DFT results

Formula & Space group & System & Theory & Remark & Result & lab value \\
\hline
Na2TlSbSe4 & I-42m & - & r2SCAN-L & - & average volume per atom 30.9 Å3/atom & - \\
V2PdCu & P4/mmm & - & GGA-PBEsol & - & intrinsic resistivity at 300 K 23.7 μΩ cm & - \\
SrMgCdInSn & C2 & - & PET-OMAD-S (machine-learned potential) & - & average volume per atom 26.8 Å3/atom & - \\
TaNb & P2_1/m & - & AM05 & - & density of electronic states g(E) within roughly 0.2 eV on either side of the Fermi level 1.362 states/eV per atom; average Fermi velocity 4.260 10⁵ m/s & - \\
Lu3ScN2O3 & Cm & - & r2SCAN+D3(BJ)-ATM & - & electron band mass 0.81 m_e & - \\
ZnTe (zinc telluride) & P6_3/mmc & - & r2SCAN+SOC & - & average volume per atom 23.8 Å3/atom & ZnTe (F-43m): volume = 28.22 Å³/atom (diffraction) \\
HgSnSe & P3m1 & - & GGA-PBEsol & - & formation energy per atom -0.23 eV per atom & - \\
CsSrH2F & P4/mmm & - & LDA & without LO-TO splitting & maximum zone-center phonon frequency (no LO-TO splitting) 1139 cm⁻¹ & - \\
SbBiTeSe2 & Cm & - & rVV10 & - & computed direct gap Eg,dir 0.448 eV & SbBiTeSe2 (tetradymite solid solution, R-3m): band gap = 0.3 eV (77 K, scanning tunneling spectroscopy) \\
Hg3SeTe2 & I-4m2 & uniaxially strained by -2.25% along [100] & HSE & - & computed electronic band gap 0.00 eV & - \\
LiIBr2 & R-3m & - & GGA-PBEsol & without LO-TO splitting & maximum zone-center phonon frequency (no LO-TO splitting) 228 cm⁻¹ & - \\
IrAu3 & Pm-3m & - & r2SCAN-L & - & average Fermi velocity 3.827 10⁵ m/s & - \\
In5P2As3 & Imm2 & - & r²SCAN & - & crystal density 5.224 g/cm^3; nearest-neighbor distance averaged over all atoms 2.586 Å; length of lattice vector a 4.263 Å; cell length b 21.31 Å; unit-cell parameter c 6.024 Å; avg. NN distance at the In site (4 neighbors) 2.610 Å & - \\
LaSrPdAg & Amm2 & - & GGA-PBEsol & - & average volume per atom 27.0 Å3/atom & - \\
CrCdInF6 & P312 & - & r2SCAN+rVV10 & - & computed electronic band gap 2.50 eV & - \\
Rb2K3AgO2Te & Pmm2 & (100) biaxial strain, ε = +2% & GGA-PBEsol & - & lowest Γ-point phonon frequency excluding acoustic modes (imaginary reported as negative) 48.26 cm⁻¹; mean clamped-ion dielectric constant 3.463; directionally averaged long-wavelength refractive index 1.861 & - \\
SrH2 (strontium hydride) & Fm-3m & - & GGA-PBEsol & - & average volume per atom 16.2 Å3/atom & SrH2 (Pnma): volume = 14.93 Å³/atom (293 K, diffraction) \\
Fe3Ni3Zn2C2 & Fmmm & - & HSE & - & magnetic moment per atom 0.85 μ_B/atom & - \\
NiPdO2 & I4_122 & - & LDA & - & density of electronic states g(E) within roughly 0.4 eV on either side of the Fermi level 0.478 states/eV per atom & - \\
Ti3Cu & P4/mmm & - & r²SCAN & - & density of electronic states g(E) within roughly 0.2 eV on either side of the Fermi level 0.853 states/eV per atom; average Fermi velocity 2.153 10⁵ m/s & - \\
Mg4GaSn & P4/mmm & - & PET-OMAD-S (machine-learned potential) & - & lowest Γ-point phonon frequency excluding acoustic modes (imaginary reported as negative) 80.01 cm⁻¹ & - \\
CaLa2Zn & P4/mmm & - & PBEsol+D3(BJ) & doubtful: it relaxed to a cell whose proportions differ from the given one's by over 8% & formation energy per atom -0.07 eV per atom & - \\
BaMgPd2In2 & P-3m1 & - & LDA & - & average volume per atom 23.4 Å3/atom & - \\
CaMgGe3 & Pmn2_1 & - & GGA-PBEsol & - & density of electronic states g(E) within roughly 0.2 eV on either side of the Fermi level 0.164 states/eV per atom & - \\
Y2AsBi & P4/nmm & - & rMS-RPBEl & - & average volume per atom 32.3 Å3/atom & - \\
K3ClBr2 & P-3m1 & - & r²SCAN & - & formation energy per atom -2.13 eV per atom & - \\
MgCd3S3Se & P3m1 & (0001) biaxial strain, ε = -1.2% & r²SCAN & - & total (electronic + ionic) dielectric constant 8.3 & - \\
Li2ZnGeSe4 & I-42m & - & r²SCAN & - & total (electronic + ionic) dielectric constant 8.3 & - \\
NaCaLaBr6 & P3 & at the lattice parameters of NaSrLaBr6 & GAM & - & mean clamped-ion dielectric constant 4.169; directionally averaged long-wavelength refractive index 2.042; signed birefringence (nε − nω) 0.062 & - \\
Lu4N2O3 & C2/m & - & r²SCAN & - & lowest Γ-point phonon frequency excluding acoustic modes (imaginary reported as negative) 72.26 cm⁻¹; mean clamped-ion dielectric constant 5.048; directionally averaged long-wavelength refractive index 2.247 & - \\
ScPdGe & P-62m & at the lattice parameters of TiPdGe & GGA-PBEsol & - & computed electronic band gap 0.00 eV & unstrained ScPdGe (P-62m): band gap = 0 eV (a metal, no gap) \\
Zr3PtS4Se4 & P3m1 & - & HSE06+D3(BJ) & - & electron band mass 0.46 m_e & - \\